Computed values

| formula | symmetry | case | method | remark | result | experiment |
|---|---|---|---|---|---|---|
| tetragonal copper(II) selenide | P4/nmm, no. 129 | - | rev-vdW-DF2 | - | density 6.271 g/cm³; mean distance to the nearest neighbour 2.438 Å; lattice constant a 3.747 Å; lattice constant c 5.377 Å; mean distance from the Cu site to its 8 nearest neighbours 2.544 Å | CuSe (α, klockmannite, P63/mmc): density = 6.03 g/cm³ (directly measured density) |
| trigonal Zn3Mg3S5Se | P3m1, no. 156 | - | DFT (r2SCAN) | - | hole mass (harmonic mean over directions) 0.475 m_e | - |
| TlNiSb2 | P-4m2 | on the lattice of TlAlSb2 | DFT-PBEsol | - | elastic Debye temperature 124.6 K | - |
| tetragonal tantalum dioxyfluoride | P42/mmc, no. 131 | - | revPBE | - | theoretical band gap 2.10 eV | TaO2F (Pm-3m): optical gap = 4.1 eV (powder, diffuse reflectance) |
| tetragonal Al2BiLaO6 | P4/nbm, no. 125 | - | DFT (r2SCAN) | - | energy of formation -2.98 eV per atom | - |
| trigonal GaSrGeH | P3m1, no. 156 | - | DFT-PBEsol | - | elastic constant C13 22.77 GPa; elastic constant C33 66.60 GPa; elastic constant C44 42.41 GPa; Poisson's ratio (Hill average) 0.180; longitudinal speed of sound in a polycrystal 4.610 km/s; transverse speed of sound in a polycrystal 2.879 km/s | - |
| rhombohedral BiNbLi2O6 | R3, no. 146 | - | DFT (LDA) | - | mean electron mass 0.62 electron masses | - |
| gamma-MoC | P-6m2 | - | DFT-PBEsol | - | bulk modulus 374 GPa | - |
| monoclinic CuCo7 | C2/m, no. 12 | - | AM05 | - | density of states within about 0.2 eV of the Fermi level 1.113 states/eV per atom; spin polarisation near the Fermi level -73.00 %; largest spin moment on one atom 1.621 μB | - |
| hexagonal TaAlC2 | P63mc, no. 186 | - | PBE0 | - | theoretical smallest direct gap 2.542 eV | - |
| Ti2Ga2SnGe | P4mm | -1% uniaxial strain along [110] | DFT-PBEsol | - | mean transverse strain 0.162 % | - |
| monoclinic ordered In0.5Ga0.5As | Cm, no. 8 | - | DFT-PBEsol | - | volume 25.3 Å³ per atom | - |
| SnSSe | - | sheet | r²SCAN+rVV10 | - | hole mass (harmonic mean over directions) 0.373 m_e | - |
| cubic platinum monogermanide | F-43m, no. 216 | pressurized to 4 GPa | PET-OMat-S (machine-learned potential) | - | elastic constant C11 116.6 GPa; elastic constant C12 119.2 GPa; elastic constant C44 -7.87 GPa | - |
| CdZn4S5 | R3m | - | SevenNet-0 (machine-learned potential) | - | volume 21.3 Å³ per atom | - |
| rhombohedral ordered CdSe0.5Te0.5 | R3m, no. 160 | (0001) biaxial strain, ε = +2% | DFT-PBE | - | lattice constant a 4.623 Å; lattice constant c 21.86 Å; density 5.310 g/cm³; mean distance to the nearest neighbour 2.747 Å; shortest distance from Cd to its first shell of neighbours 2.684 Å; longest distance from Cd to its first shell of neighbours 2.865 Å | - |
| orthorhombic silicon diselenide | Ibam, no. 72 | (100) biaxial strain, ε = -0.5% | rev-vdW-DF2 | - | mean electron mass 0.57 electron masses | - |
| monoclinic ordered W0.5Mo0.5SSe | Cm, no. 8 | +1.6% uniaxial strain parallel to [010] | PBE+D3(BJ) | without LO-TO splitting | top optical phonon 403 cm⁻¹ | - |
| orthorhombic HfSnO4 | Cmmm, no. 65 | - | DFT-PBEsol | - | elastic Debye temperature 497.8 K | - |
| cubic IrMo2 | Fm-3m, no. 225 | - | DFT-PBE | - | density of states within about 0.2 eV of the Fermi level 0.964 states/eV per atom; mean Fermi velocity 3.808 10⁵ m/s | - |
| hexagonal GaZnTi4C2 | P-6m2, no. 187 | - | DFT-PBE | - | energy of formation -0.69 eV per atom | - |
| defect chalcopyrite ZnGa2Se4 | I-4 | - | PBE+U | - | theoretical band gap 1.62 eV | band gap = 2.2 eV (defect chalcopyrite, 298 K, approximate) |
| orthorhombic SnPbSc2O6 | Pmn21, no. 31 | - | DFT-PBE | - | energy of formation -2.39 eV per atom | - |
| rhombohedral NiPd | R-3m, no. 166 | -1% uniaxial strain parallel to [11-20] | WC | - | net moment 0.51 μB per atom | - |
| tetragonal Zr2Ge2TeO | P4mm, no. 99 | pressurized to 10 GPa | DFT-PBE | - | theoretical band gap 0.00 eV | - |
| rhombohedral TaKS3 | R3m, no. 160 | - | PBE0 | - | theoretical band gap 1.90 eV | - |
| TaVMoO8 | Cm | +1% uniaxial strain along [001] | DFT-PBEsol | - | volume 13.3 Å³ per atom | - |
| In2AsSb | P-4m2 | -2.25% biaxial strain in the (100) plane, other dimensions held | PBEsol+D3(BJ) | - | theoretical band gap 0.00 eV | InAs0.50Sb0.50 (alloy, zinc blende, F-43m): band gap = 0.11 eV (film, 5 K, magneto-infrared transmission) |
| rhombohedral NbCr2NaO6 | R3, no. 146 | - | PBE+U | - | net moment 0.60 μB per atom | - |
| cubic Co7Zr4Ge6 | Im-3m, no. 229 | (111) biaxial strain, ε = +1.2% | DFT (r2SCAN) | - | theoretical band gap 0.00 eV | - |
| orthorhombic Cu2NiCo | Pmm2, no. 25 | +0.5% uniaxial strain parallel to [001] | PET-OMat-S (machine-learned potential) | - | volume 11.3 Å³ per atom | - |
| orthorhombic NbPF | Cmmm, no. 65 | -3.6% uniaxial strain parallel to [010] | vdW-DF | - | density of states within about 0.2 eV of the Fermi level 0.489 states/eV per atom | - |